crystal & symmetry & case & theory & result & observed \\
\hline
CoAuSi4 & R-3m & - & GGA-PBE & length of lattice vector a 3.910 Å; c-axis length 20.86 Å; D$_{calc}$ 6.640 g/cc; nearest-neighbor distance averaged over all atoms 2.357 Å; minimum distance from Co to its nearest neighbors 2.282 Å; longest Co–neighbour distance in the first coordination sphere 2.371 Å & - \\
AuCu$_{2}$In & F$\bar{4}$3m & at a pressure of 12 GPa & GGA-PBEsol & length of lattice vector a 6.105 Å; D$_{calc}$ 12.81 g/cc; nearest-neighbor distance averaged over all atoms 2.643 Å; minimum distance from In to its nearest neighbors 2.643 Å; longest In–neighbour distance in the first coordination sphere 2.643 Å; volume change -7.049 % & - \\
AuSb$_{2}$Sn$_{2}$ & C222 & - & r²SCAN & length of lattice vector a 6.406 Å; unit-cell edge length b 12.40 Å; c-axis length 6.654 Å; D$_{calc}$ 8.518 g/cc & - \\
Li2TaNbS6 & P4/m & at 6 GPa & GGA-PBE & length of lattice vector a 6.249 Å; c-axis length 4.739 Å; D$_{calc}$ 4.308 g/cc; nearest-neighbor distance averaged over all atoms 2.444 Å & - \\
Al$_{3}$Cu & R$\bar{3}$m & - & GGA-PBE & length of lattice vector a 2.832 Å; c-axis length 26.16 Å; D$_{calc}$ 3.961 g/cc; nearest-neighbor distance averaged over all atoms 2.664 Å; minimum distance from Cu to its nearest neighbors 2.608 Å; longest Cu–neighbour distance in the first coordination sphere 2.832 Å & - \\
CaFeF4 & I4/mcm & - & GGA-PBEsol & length of lattice vector a 5.335 Å; c-axis length 10.63 Å; D$_{calc}$ 3.775 g/cc; nearest-neighbor distance averaged over all atoms 2.054 Å; minimum distance from Fe to its nearest neighbors 1.999 Å; longest Fe–neighbour distance in the first coordination sphere 1.999 Å & - \\
Al$_{8}$Co$_{4}$Hf & I4/mmm & +1.5% (110) biaxial strain & GGA-PBEsol & length of lattice vector a 8.370 Å; c-axis length 5.084 Å; D$_{calc}$ 5.877 g/cc; nearest-neighbor distance averaged over all atoms 2.506 Å; minimum distance from Hf to its nearest neighbors 2.803 Å; longest Hf–neighbour distance in the first coordination sphere 3.253 Å & - \\
CO$_{4}$Sn & Cc & -2% (001) biaxial strain & GGA-PBEsol & length of lattice vector a 7.803 Å; unit-cell edge length b 4.806 Å; c-axis length 7.810 Å; D$_{calc}$ 4.649 g/cc; nearest-neighbor distance averaged over all atoms 1.484 Å; minimum distance from C to its nearest neighbors 1.373 Å & - \\
Li$_{2}$NbO$_{6}$Ta & C2 & under uniaxial strain of +0.5% in the [010] direction & GGA-PBE & length of lattice vector a 5.090 Å; unit-cell edge length b 9.771 Å; c-axis length 5.145 Å; D$_{calc}$ 5.060 g/cc; nearest-neighbor distance averaged over all atoms 1.983 Å; minimum distance from Nb to its nearest neighbors 1.956 Å & - \\
BaO$_{6}$Sb$_{2}$ & P$\bar{3}$1m & -2.4% (11$\bar{2}$0) biaxial strain & GGA-PBEsol & length of lattice vector a 5.266 Å; c-axis length 5.612 Å; D$_{calc}$ 5.754 g/cc; nearest-neighbor distance averaged over all atoms 2.070 Å; minimum distance from Ba to its nearest neighbors 2.644 Å; longest Ba–neighbour distance in the first coordination sphere 2.651 Å & unstrained BaO6Sb2 (P-31m): a = 5.304, c = 5.76 Å (294 K, diffraction) \\
CoLaMn & Imma & +3% (001) biaxial strain & GGA-PBE & length of lattice vector a 5.562 Å; unit-cell edge length b 5.596 Å; c-axis length 6.858 Å; D$_{calc}$ 7.865 g/cc; nearest-neighbor distance averaged over all atoms 2.687 Å; minimum distance from La to its nearest neighbors 2.834 Å & - \\
Sn2Cu2CeLa & P-3m1 & - & GGA-PBE & length of lattice vector a 4.585 Å; c-axis length 8.034 Å; D$_{calc}$ 7.305 g/cc; nearest-neighbor distance averaged over all atoms 2.866 Å; minimum distance from La to its nearest neighbors 3.376 Å; longest La–neighbour distance in the first coordination sphere 3.423 Å & - \\
AsLaTe$_{3}$ & P2$_{1}$/m & - & GGA-PBE & length of lattice vector a 6.036 Å; unit-cell edge length b 7.298 Å; c-axis length 7.284 Å; D$_{calc}$ 6.348 g/cc; nearest-neighbor distance averaged over all atoms 2.769 Å; lattice angle β of the conventional cell 103.4 ° & - \\
Al$_{2}$LuO$_{6}$Y & P$\bar{3}$m1 & -2.4% (0001) biaxial strain & GGA-PBEsol & length of lattice vector a 3.316 Å; c-axis length 11.66 Å; D$_{calc}$ 6.187 g/cc; nearest-neighbor distance averaged over all atoms 1.926 Å; minimum distance from Lu to its nearest neighbors 2.178 Å; longest Lu–neighbour distance in the first coordination sphere 2.178 Å & - \\
CuPt-ordered In$_{0.5}$Ga$_{0.5}$P & - & - & GGA-PBEsol & length of lattice vector a 3.998 Å; c-axis length 19.68 Å; D$_{calc}$ 4.507 g/cc; nearest-neighbor distance averaged over all atoms 2.402 Å; minimum distance from Ga to its nearest neighbors 2.347 Å; longest Ga–neighbour distance in the first coordination sphere 2.420 Å & - \\
NTa$_{2}$ & P$\bar{3}$m1 & under uniaxial strain of -1.2% in the [0001] direction & GGA-PBEsol & length of lattice vector a 3.096 Å; c-axis length 4.763 Å; D$_{calc}$ 15.78 g/cc; nearest-neighbor distance averaged over all atoms 2.156 Å; minimum distance from Ta to its nearest neighbors 2.156 Å; longest Ta–neighbour distance in the first coordination sphere 2.156 Å & unstrained NTa2 (Mo2C type, pseudohexagonal, P-3m1): a = 3.048, c = 4.918 Å; unstrained NTa2 (hexagonal, P63/mmc): density = 15.86 g/cm³ (theoretical density) \\